First-principles data

Si [C2/m], (001) surface, 4.7 Å film, hydrogen-capped; DFT-LDA; calculated electronic band gap: 1.7 eV; vs experimental value: bulk Si (diamond cubic, Fd-3m): band gap 1.12 eV (300 K, absorptance spectroscopy with Tauc analysis)
2H-WTe2 [P6_3/mmc], freestanding sheet, 3 monolayers; HSE06@PBE; calculated electronic band gap: 1.2 eV; vs experimental value: WTe2 (1T', 6-layer polytype): band gap 0.06 eV (quantum spin Hall monolayer on bilayer graphene/6H-SiC, scanning tunneling spectroscopy)
PbZrGeSiO8 [I-4]; B3LYP; calculated electronic band gap: 3.2 eV
Pd16SbPI2 [I-4]; GGA-PBE; calculated electronic band gap: 0.0 eV
B20 MnSi(001) slab, 8.9 Å thin film; GGA-PBE; calculated electronic band gap: 0.0 eV; vs experimental value: bulk MnSi (P213): band gap 0 eV (a metal, no gap)
fluorite-type Al2Pt(111) slab [Fm-3m], 13.6 Å thin film; MS2; calculated electronic band gap: 0.0 eV; vs experimental value: bulk Al2Pt (Fm-3m): band gap 0 eV (a metal, no gap)
GaInSeTe [R3m]; HSE06@PBE; calculated electronic band gap: 1.1 eV
MoSSe [P-3m1], freestanding sheet, 2 monolayers; HSE06@PBE; calculated electronic band gap: 1.7 eV; vs experimental value: MoSSe (P3m1): optical gap 1.68 eV (film, 1 layer, photoluminescence)
PdNa2H4 [I4/mmm]; HSE06@PBE; calculated electronic band gap: 3.5 eV
Bi2O2Te [I4/mmm], (100) surface, 7.9 Å film; GGA-PBE; calculated electronic band gap: 0.6 eV
orthorhombic MgSiN2; HSE; calculated electronic band gap: 5.4 eV; vs experimental value: band gap 5.6 eV (X-ray emission and absorption)
GaS [P-6m2], sheet, 2 layers; r2SCAN+D3(BJ); calculated electronic band gap: 2.4 eV; vs experimental value: GaS (beta-GaS, hexagonal layered, P63/mmc): band gap 2.44 eV (few layers, 10.3 nm, spectroscopic imaging ellipsometry)
MgBeO2(11-20) slab [P3m1], 4.5 Å thin film; HSE06@PBE; calculated electronic band gap: 4.9 eV
AlScIn2As4(11-20) slab [P3m1], 10.6 Å thin film; DFT-LDA; calculated electronic band gap: 1.1 eV
alpha-Li3N; GGA-PBEsol; calculated electronic band gap: 1.1 eV; vs experimental value: band gap 2.2 eV (300 K)
Sb2S3 [R-3m]; r2SCAN+D3(BJ); calculated electronic band gap: 0.4 eV; vs experimental value: Sb2S3 (Pnma): band gap 1.78 eV (direct)